Computed values

formula, symmetry, functional, result, experimental value
Ruddlesden–Popper Sr₃Ti₂O₇, "I4/mmm, no. 139", revPBE, lattice parameter a 3.962 Å; c-axis lattice parameter 20.609 Å, "a = 3.899, c = 20.4 Å (diffraction)"
zinc-blende CdS, "F4̄3m, no. 216", HSE06+D3, lattice parameter a 5.808 Å, a = 5.833 Å (zincblende)
B2 HfRu, -, PBE0, lattice parameter a 3.231 Å, a = 3.225 Å (diffraction)
half-Heusler TiPtSn, -, PBE0, lattice parameter a 6.166 Å, a = 6.16 Å (diffraction)
niobium silicide (Nb₅Si₃), "I4/mcm, no. 140", DFT-PBE, lattice parameter a 6.601 Å; c-axis lattice parameter 11.922 Å, "a = 6.57 Å (α, tetragonal)"
Ni, -, DFT-PBEsol, lattice parameter a 3.463 Å, "a = 3.51 Å (fcc, 298 K)"
barite-type PbSO₄, -, BEEF-vdW, lattice parameter a 8.595 Å; b-axis lattice constant 5.560 Å; c-axis lattice parameter 7.147 Å, "a = 8.48 Å (synchrotron powder XRD, on the paper's own axes)"
chalcopyrite MgSiP₂, "I4̄2d, no. 122", DFT-PBE, lattice parameter a 5.749 Å; c-axis lattice parameter 10.260 Å, "a = 5.718 Å (chalcopyrite, 298 K)"
La3Se4, I-43d, DFT (LDA), lattice parameter a 8.878 Å, a = 9.048 Å (diffraction)
T′-Nd₂CuO₄, "I4/mmm, no. 139", B3LYP, lattice parameter a 3.991 Å; c-axis lattice parameter 12.395 Å, "a = 3.94, c = 12.15 Å (tetragonal)"
LaCuOSe, P4/nmm, DFT-PBEsol, lattice parameter a 4.016 Å; c-axis lattice parameter 8.640 Å, "a = 4.067, c = 8.801 Å"
Ba₂V₄Te₃O₁₈, "C2/c, no. 15", r2SCAN0, lattice parameter a 19.735 Å; b-axis lattice constant 5.688 Å; c-axis lattice parameter 14.764 Å; β 99.15 deg, -